We ran WC on a sheet of AlCl3 and found that its ionization energy is 8.07 eV.
When a (100) slab of Ga3N2As [I-4m2] (film 3.5 angstroms in thickness) is calculated with PET-OMat-S (machine-learned potential), the surface energy is 0.37 J/m2.
When a (100) slab of Cu2SrSb2 [P4/nmm] (film 6.8 angstroms in thickness) is calculated with PBEsol, the work function is 4.12 eV.
When a neutral cadmium-on-magnesium antisite in Zn2CdMgO4 [Pm] (periodic cell with 32 atoms) is calculated with r2SCAN, the calculated widest gap near the Fermi level is 1.042 eV and the calculated gap between filled and empty levels is 1.042 eV.
When In substituting for Al in Sc3AlN4 [I4/mmm] (1 in 4) is calculated with PBEsol, the substitution energy is 2.59 eV.
We ran PBE on the (110) surface of zinc-blende ZnSe [F-43m] (8.1 Å film) and found that its electron affinity is 3.88 eV. When it is measured, the electron affinity is 4.12 eV ((110) face, photoemission ionisation energy minus band gap).
When Sn2TiGeO8 [P-1] is calculated with MACE-MPA-0 (machine-learned potential), the energy of mixing from Sn3GeO8 and Ti3GeO8 in the C2/m structure is 11.75 meV/atom.
We ran PBEsol on a neutral C vacancy (site 2 of 3) in 6H-SiC [P63mc] (48-atom cell) and found that its mean outward shift of the defect site's first shell of neighbours is 0.006 Å and its largest shift of a host atom is 0.096 Å.
When a (110) slab of B2 CoHf [Pm-3m] (film 6.6 angstroms in thickness) is calculated with PBEsol, the surface energy is 1.89 J/m2.
We ran PET-MAD-S 1.6 (machine-learned potential) on GaIn2Al2As2Sb3 [Pm] and found that its volume is 28.7 Å³/atom.
We ran LAK on a freestanding sheet of orthorhombic SiP [Cmc21] (2L) and found that its hole mass (harmonic mean over directions) is 2.436 m_e.
When WS3 [P4/ncc] is calculated with HSE06, the calculated band gap is 1.31 eV.